Benchmark for NaCl-type ScP

Volume: calculated: SevenNet-l3i5 (machine-learned potential) 18.78 Å³/atom; LDA 17.63 Å³/atom; MACE-MPA-0 (machine-learned potential) 18.74 Å³/atom; r2SCAN+D3(BJ)-ATM 18.57 Å³/atom; r²SCAN 18.8 Å³/atom; TM 18.46 Å³/atom; HSE 18.69 Å³/atom; r2SCAN+SOC 18.8 Å³/atom; GGA-PBE 18.76 Å³/atom; MS-B86bl 19.12 Å³/atom; PET-MAD-S 1.6 (machine-learned potential) 18.88 Å³/atom; rSCAN 18.73 Å³/atom; GGA-PBEsol 18.1 Å³/atom; vdW-DF-C09 18.24 Å³/atom | expt.: 18.74 Å³/atom (diffraction)
Lattice constant a: calculated: GGA-PBE 5.315 Å; GGA-PBEsol 5.25 Å; r²SCAN 5.324 Å | expt.: 5.312 Å (NaCl type); 5.313 Å (NaCl type, powder); 5.309 Å (NaCl type, 298 K)
Cohesive energy: calculated: the RPA on formation and cohesion (on r2SCAN's orbitals) 5.26 eV/atom; r2SCAN+rVV10 5.59 eV/atom; r²SCAN 5.4 eV/atom; the RPA on formation and cohesion (on PBE's orbitals) 5.13 eV/atom; the RPA on formation and cohesion (on PBEsol's orbitals) 5.11 eV/atom; GGA-PBE 5.32 eV/atom | expt.: 1062 kJ/mol, or 5.503 eV per atom (heats of formation)
Density: calculated: GGA-PBEsol 3.485 g/cm³; r²SCAN 3.35 g/cm³; GGA-PBE 3.36 g/cm³; r2SCAN+rVV10 3.38 g/cm³ | expt.: 3.365 g/cm³ (NaCl type, powder, x-ray density); 3.28 g/cm³ (X-ray); 3.364 g/cm³ (X-ray)
Formation energy: calculated: MACE-MPA-0 (machine-learned potential) -1.504 eV/atom; GGA-PBEsol -1.564 eV/atom; the RPA on formation and cohesion (on PBEsol's orbitals) -1.61 eV/atom; GGA-PBE -1.523 eV/atom; AM05 -1.508 eV/atom; PET-MAD-S 1.6 (machine-learned potential) -1.708 eV/atom; PET-OMat-S (machine-learned potential) -1.504 eV/atom; HSE -1.711 eV/atom; PET-OMAD-S (machine-learned potential) -1.553 eV/atom; TM -1.542 eV/atom; MS2 -1.628 eV/atom; LDA -1.604 eV/atom; r2SCAN+rVV10 -1.709 eV/atom; r²SCAN -1.693 eV/atom | expt.: -343 kJ/mol, or -1.78 eV/atom (formation enthalpy, 298 K, Knudsen effusion at 1767-2209 K)
Band gap: calculated: r2SCAN+SOC 0.00 eV; PW91 0.00 eV; GGA-PBE 0.00 eV; M06-SX 0.00 eV; WC 0.00 eV; HSEsol 0.00 eV; HSE 0.00 eV; r²SCAN 0.00 eV; LDA 0.00 eV; TASK 0.00 eV; mTASK 0.00 eV; rev-vdW-DF2 0.00 eV; GGA-PBEsol 0.00 eV; MS-B86bl 0.00 eV | expt.: 1.1 eV